PBEsol predicts that TiNiGe (Pnma) (+0.75% biaxial strain in the (001) plane) has a volume of 13.6 Å³ per atom.
HSE06 gives cubic CaLaAgGa (F-43m, no. 216) a volume of 26.6 Å³ per atom.
r2SCAN+D3(BJ)-ATM+SOC gives ThSi2-type yttrium disilicide (I4_1/amd, no. 141) (uniaxial strain ε = +3% along [100]) a volume of 19.0 Å³ per atom. Experimentally, unstrained YSi2 (P6/mmm) has a volume of 17.53 Å³/atom (diffraction).
r²SCAN gives trigonal TaPd2P2 (P-3m1, no. 164) a volume of 15.7 Å³ per atom.
LDA gives monoclinic Ba3SrZn2As2Sb2 (Pm, no. 6) a volume of 31.5 Å³ per atom.
PBEsol gives rhombohedral Zn2ScGa3O8 (R-3m, no. 166) a volume of 10.7 Å³ per atom.
WC gives tetragonal LaGa6Al (P4/mmm, no. 123) a volume of 19.9 Å³ per atom.
PBEsol predicts that ZrVNiSi3 (Amm2) has a volume of 14.2 Å³ per atom.
r2SCAN+D4 gives tetragonal CaMgZn2Cd (I-4m2, no. 119) a volume of 21.5 Å³ per atom.
PBEsol gives trigonal GeSi6C (P3m1, no. 156) (+1% biaxial strain parallel to (0001)) a volume of 18.1 Å³ per atom.
AM05 gives NbWMo2 (P4/mmm) a volume of 15.8 Å³ per atom.
TM predicts that tetragonal copper(I) tetraiodomercurate(II) (uniaxial strain ε = -3% along [001]) has a volume of 31.3 Å³ per atom. In the lab, unstrained Cu2HgI4 (I-42m) shows a volume of 32.45 Å³/atom (diffraction).
PBEsol predicts that monoclinic In2GeBi2 (C2/m, no. 12) has a volume of 26.7 Å³ per atom.
optB88-vdW gives cubic BaZrO3 (Pm-3m) (+1% uniaxial strain along [001]) a volume of 15.2 Å³ per atom. As measured, unstrained BaZrO3 (Pm-3m) has a volume of 14.73 Å³/atom (diffraction).
r²SCAN predicts that orthorhombic NaLi2Bi (Immm, no. 71) has a volume of 21.1 Å³ per atom.
PBEsol gives Be3Zn2Se5 (R3m) a volume of 19.0 Å³ per atom.
PBEsol predicts that rhombohedral Lu2N (R-3m, no. 166) has a volume of 18.0 Å³ per atom.
LDA gives tetragonal Ga5P2As3 (I-4m2, no. 119) a volume of 21.0 Å³ per atom.
MEAM (force field) gives B2 PdCu (at a pressure of 4 GPa) a volume of 12.4 Å³ per atom. Measurements on PdCu (Pm-3m) at ambient pressure find a volume of 13.34 Å³/atom (diffraction).
HSEsol gives MgRh5 (P-62m) a volume of 13.5 Å³ per atom.
r²SCAN gives trigonal Ru2Al3 (P-3m1, no. 164) a volume of 15.3 Å³ per atom.
PBEsol gives monoclinic SrAu2AgZn2 (C2/m, no. 12) a volume of 20.0 Å³ per atom.
r2SCAN+D3(BJ)-ATM predicts that cubic aluminum nitride (AlN) (Fm-3m, no. 225) has a volume of 8.2 Å³ per atom. Experimentally, AlN (P63mc) has a volume of 10.43 Å³/atom (diffraction).
mBEEF gives triclinic CsVOBr3Cl (P1, no. 1) a volume of 33.0 Å³ per atom.